With GGA-PBE, we obtain for 6H-SiC [P63mc] (initial space group P63mc) an atomic volume of 10.6 Å³/atom. Measurements on it find a volume of 10.36 Å³/atom (6-layer polytype, diffraction).